With HSE06+D3(BJ), we obtain for InGaBi2S2 (indium gallium bismuth sulfide) (space group Cm, monoclinic) a mean atomic volume of 26.4 Å³/atom.
Calculations on L21 NbRu2Al with MS1 yield a mean atomic volume of 14.5 Å³/atom. Measurements on it find a volume of 14.43 Å³/atom (diffraction).
With HSE06, we obtain for V2NbMoC3 (vanadium niobium molybdenum carbide) (space group R3m, rhombohedral) a mean atomic volume of 10.6 Å³/atom.
With PET-OMat-S (machine-learned potential), we obtain for IrNi2ZnB (iridium nickel zinc boride) (space group P4/mmm, tetragonal) a mean atomic volume of 12.0 Å³/atom.
Calculations on AuGeTe4 (space group C2/m, monoclinic) (under biaxial strain of +2.4% in the (010) plane) with MACE-MPA-0 (machine-learned potential) yield a mean atomic volume of 29.2 Å³/atom.
Calculations on Bi4Al3GaO12 (bismuth aluminum gallium oxide) (space group P-1, triclinic) with HSE06 yield a mean atomic volume of 11.0 Å³/atom.
Calculations on CsRbLiInH6 (space group P3m1) (-1.6% biaxial strain in the (0001) plane) with PBEsol yield a mean atomic volume of 15.8 Å³/atom.
Calculations on CdAu2Zn intermetallic (space group P4/mmm, tetragonal) with r²SCAN yield a mean atomic volume of 17.3 Å³/atom.
Calculations on CaMg2H6 (calcium magnesium hydride) (space group P4/mmm, tetragonal) (under biaxial strain of +0.8% in the (110) plane) with PET-MAD-S 1.6 (machine-learned potential) yield a mean atomic volume of 11.9 Å³/atom.
Calculations on Mg3CdSe4 (magnesium cadmium selenide) (space group P-43m, cubic) with LDA yield a mean atomic volume of 25.8 Å³/atom.
Calculations on Ti2Co (space group I4/mcm) with r²SCAN yield a mean atomic volume of 14.7 Å³/atom. Experiment gives Ti2Co (Fd-3m) a volume of 12.70 Å³/atom (diffraction).
Calculations on TaWMo4 intermetallic (space group Cmmm, orthorhombic) with r2SCAN+SOC yield a mean atomic volume of 16.0 Å³/atom.
Calculations on CaHfZrIr2 intermetallic (space group I-4m2, tetragonal) with r²SCAN yield a mean atomic volume of 22.2 Å³/atom.
With r²SCAN, we obtain for La2CoSn (space group R3m) a mean atomic volume of 25.5 Å³/atom.
With MACE-MPA-0 (machine-learned potential), we obtain for ZrSiO4 (zirconium orthosilicate) (space group P63mc, hexagonal) a mean atomic volume of 24.2 Å³/atom. In experiments on ZrSiO4 (I41/amd), the volume is 10.88 Å³/atom (diffraction).
With HSE06+D3, we obtain for Kr (krypton) (space group Pm-3n, cubic) a mean atomic volume of 57.8 Å³/atom.
Calculations on Fr4BiAsP4 (space group Fmm2, orthorhombic) with PBEsol yield a mean atomic volume of 39.6 Å³/atom.
With r2SCAN+SOC, we obtain for La6Al2O (lanthanum aluminum oxide) (space group Fm-3m, cubic) a mean atomic volume of 28.8 Å³/atom.
Calculations on Sc2HfIr2 intermetallic (space group P-3m1, trigonal) with HSE06 yield a mean atomic volume of 19.7 Å³/atom.
Calculations on BaRh2Cu3 intermetallic (space group P6/mmm, hexagonal) with SevenNet-0 (machine-learned potential) yield a mean atomic volume of 17.6 Å³/atom.
Calculations on Nb2MoCo intermetallic (space group P4/mmm, tetragonal) (+3.6% [001] uniaxial strain) with HSE06 yield a mean atomic volume of 16.0 Å³/atom.
Calculations on SrTiN2 (space group P4/nmm) with SCAN+rVV10 yield a mean atomic volume of 14.4 Å³/atom.
Calculations on Lu2NiZn intermetallic (space group Amm2, orthorhombic) with PBEsol yield a mean atomic volume of 19.3 Å³/atom.
With PBEsol, we obtain for Pb4S2SeTe (space group I-4m2, tetragonal) (pressurized to 1.5 GPa) a mean atomic volume of 27.7 Å³/atom.